Simulation summary

[r2SCAN] nickel(II) telluride (R-3m), nanosheet, 1 layer: density of states within about 0.2 eV of the Fermi level = 0.765 states/eV per atom
[r2SCAN] NbTaK2O6 (Fm-3m), neutral vacant Nb site (Va_Nb), 40-atom cell: mean outward shift of the defect site's first shell of neighbours = 0.106 Å, largest shift of a host atom = 0.111 Å
[rev-vdW-DF2] CdSnS2 (R3m), sheet, 2 layers: calculated smallest direct gap = 0.682 eV
[MACE-MPA-0 (machine-learned potential)] HfTiBa2O6 (Fm-3m): volume = 14.0 Å³ per atom
[LDA (VWN)] tetradymite-type Bi2Se2Te, nanosheet, 3 layers: hole mass (harmonic mean over directions) = 0.505 m_e
[r2SCAN] Al6As2PSb3 (P31m): hole mass (harmonic mean over directions) = 0.273 m_e, shear modulus (Hill average) = 37.43 GPa, Young's modulus (Hill average) = 94.20 GPa, highest zone-centre vibration of the computed cell = 402.9 cm⁻¹, energy of mixing from Al2AsSb and Al2PSb in the P3m1 structure = -0.989 meV/atom
[PBE] ruthenium diselenide (Pnnm): volume = 18.7 Å³ per atom [lab value: RuSe2 (Pa-3): volume = 17.41 Å³/atom (diffraction)]
[SCAN] ZrSiC2 (R3m) (remark: doubtful: it includes the strain energy of another functional's geometry): energy of formation = -0.08 eV per atom
[r2SCAN] calcite-type iron borate, Si at the B position (Si_B), 25% Si (remark: not the ground state): lattice constant a = 4.739 Å, lattice constant c = 14.53 Å, mean distance from the doped site to its 3 nearest neighbours = 1.569 Å, change in volume per atom = 4.444 %
[PBE] NbW2 (I4/mmm): volume = 16.7 Å³ per atom
[PBE] HgNiRb3KO4 (Amm2): density = 4.290 g/cm³, mean distance to the nearest neighbour = 2.235 Å, lattice constant a = 5.915 Å, lattice constant b = 5.897 Å, lattice constant c = 13.73 Å, mean distance from Ni to its 2 nearest neighbours = 1.699 Å
[HSE06@PBE] MoWSe4 (Pmma), nanosheet, 1 layer: electron affinity = 3.37 eV
[r2SCAN] Mo6BaS8 (R-3), neutral vacant Mo site (Va_Mo), 30-atom cell, from the pure elements: defect formation energy = 2.51 eV
[MACE-MPA-0 (machine-learned potential)] AlGa3N2P2 (P3m1): shear modulus (Hill average) = 47.53 GPa, Young's modulus (Hill average) = 122.3 GPa, elastic constant C11 = 144.7 GPa, elastic constant C12 = 53.82 GPa, elastic constant C13 = 69.12 GPa, elastic constant C33 = 205.2 GPa
[revPBE] WZ indium phosphide, (10-10) face, 14.6 Å film (remark: doubtful: it includes the strain energy of another functional's geometry): surface energy = 0.45 J/m² [lab value: InP (F-43m): surface energy = 0.86 J/m² (single crystal, (110) face, indentation bend fracture)]
[PBEsol] thallium tetrafluoroaluminate (I4/mcm) (remark: doubtful): lattice constant c = 12.60 Å [lab value: a = 5.142, c = 12.807 Å (diffraction)]